DFT results

Formula; Space group; System; Functional; Remark; Result; experiment
Ta7NbMo4; I4/mmm; -; SevenNet-l3i5 (machine-learned potential); -; "shear modulus (VRH average) 32.51 GPa; Hill-averaged Young's modulus 92.54 GPa; highest zone-center phonon frequency of the computed cell 195.5 cm^-1; formation energy referenced to the P4/mmm phases of Ta2Mo and Nb2Mo 8.697 meV/atom; ν_H 0.423; polycrystalline longitudinal sound velocity 4.191 km/s"; -
HgCd3BeTe5; P1; -; PET-OMat-S (machine-learned potential); -; "shear modulus (VRH average) 16.55 GPa; Hill-averaged Young's modulus 43.33 GPa; highest zone-center phonon frequency of the computed cell 401.1 cm^-1; formation energy referenced to the I-4 phases of BeCd4Te5 and BeHg4Te5 1.528 meV/atom; ν_H 0.309; polycrystalline longitudinal sound velocity 3.178 km/s"; -
HgZn2AsI3; Pm; -; PET-OMAD-S (machine-learned potential); -; "shear modulus (VRH average) 8.69 GPa; Hill-averaged Young's modulus 22.49 GPa; highest zone-center phonon frequency of the computed cell 255.7 cm^-1; ν_H 0.294; polycrystalline longitudinal sound velocity 2.308 km/s; v_t (polycrystal) 1.247 km/s"; -
Mn2SrBa2O8; R-3m; -; DFT-PBEsol; -; "shear modulus (VRH average) 32.76 GPa; Hill-averaged Young's modulus 86.70 GPa; C11 113.5 GPa; C12 58.51 GPa; C13 59.60 GPa; C33 164.2 GPa"; -
LaAg2InO4; P-3m1; -; SevenNet-0 (machine-learned potential); -; "shear modulus (VRH average) 16.15 GPa; Hill-averaged Young's modulus 45.52 GPa; C11 109.7 GPa; C12 57.84 GPa; C13 64.09 GPa; C33 185.6 GPa"; -
ZnSiN2; R-3m; -; PET-OMat-S (machine-learned potential); -; "shear modulus (VRH average) 78.25 GPa; Hill-averaged Young's modulus 210.0 GPa; C11 484.8 GPa; C12 139.9 GPa; C13 98.09 GPa; C33 370.9 GPa"; -
SnAuNi; I4/mmm; -; MACE-MPA-0 (machine-learned potential); -; "shear modulus (VRH average) 19.87 GPa; Hill-averaged Young's modulus 55.61 GPa; C11 122.8 GPa; C12 61.88 GPa; C13 80.47 GPa; C33 151.9 GPa"; -
ordered Ga0.5Al1.5NP; P3m1; -; DFT (LDA); -; "shear modulus (VRH average) 57.42 GPa; Hill-averaged Young's modulus 148.2 GPa; C11 190.3 GPa; C12 72.36 GPa; C13 73.56 GPa; C33 248.4 GPa"; -
ordered Hf0.5Zr0.5B2; Pmma; 2/2 SL; PET-MAD-S 1.6 (machine-learned potential); -; "shear modulus (VRH average) 202.8 GPa; Hill-averaged Young's modulus 450.6 GPa; ν_H 0.111; polycrystalline longitudinal sound velocity 7.328 km/s; v_t (polycrystal) 4.847 km/s; Debye characteristic temperature from elastic data 732.1 K"; Hf0.5Zr0.5B2 (alloy, P6/mmm): Young's modulus = 528.2 GPa (98% dense, micro-indentation)
PbZnCu2S4; I-42m; -; SevenNet-0 (machine-learned potential); -; "shear modulus (VRH average) 15.01 GPa; Hill-averaged Young's modulus 41.69 GPa; C11 77.83 GPa; C12 59.94 GPa; C13 55.02 GPa; C33 68.93 GPa"; -
NaKTeBr6; P312; -; DFT-PBEsol; -; "shear modulus (VRH average) 3.23 GPa; Hill-averaged Young's modulus 8.70 GPa; C11 17.00 GPa; C12 10.60 GPa; C13 6.74 GPa"; -
Ga5ScN6; P-4m2; -; PET-OMat-S (machine-learned potential); -; "shear modulus (VRH average) 81.29 GPa; Hill-averaged Young's modulus 208.3 GPa; C11 311.0 GPa; C12 44.38 GPa; C13 118.7 GPa; C33 240.7 GPa"; -
Al3Rh2Mo; P4/mmm; -; PET-OMAD-S (machine-learned potential); -; "shear modulus (VRH average) 84.95 GPa; Hill-averaged Young's modulus 221.6 GPa; C11 275.0 GPa; C12 168.8 GPa; C13 138.5 GPa; C33 259.4 GPa"; -
ZrV2GaN; Cmcm; -; PET-OMat-S (machine-learned potential); -; "shear modulus (VRH average) 77.91 GPa; Hill-averaged Young's modulus 199.6 GPa; highest zone-center phonon frequency of the computed cell 578.3 cm^-1; formation energy referenced to the Cmcm phases of Zr3GaN and V3GaN 70.09 meV/atom; ν_H 0.281; polycrystalline longitudinal sound velocity 6.175 km/s"; -
BiSrBaSbO6; Cm; -; MACE-MPA-0 (machine-learned potential); doubtful: the cell is unstable against strain in DFT; "shear modulus (VRH average) 40.89 GPa; Hill-averaged Young's modulus 110.0 GPa; ν_H 0.345; polycrystalline longitudinal sound velocity 5.019 km/s; v_t (polycrystal) 2.444 km/s; Debye characteristic temperature from elastic data 325.7 K"; -
BiRuNb; F-43m; -; DFT (LDA); -; "shear modulus (VRH average) 54.06 GPa; Hill-averaged Young's modulus 147.2 GPa; C11 265.3 GPa; C12 133.1 GPa; C44 47.24 GPa"; -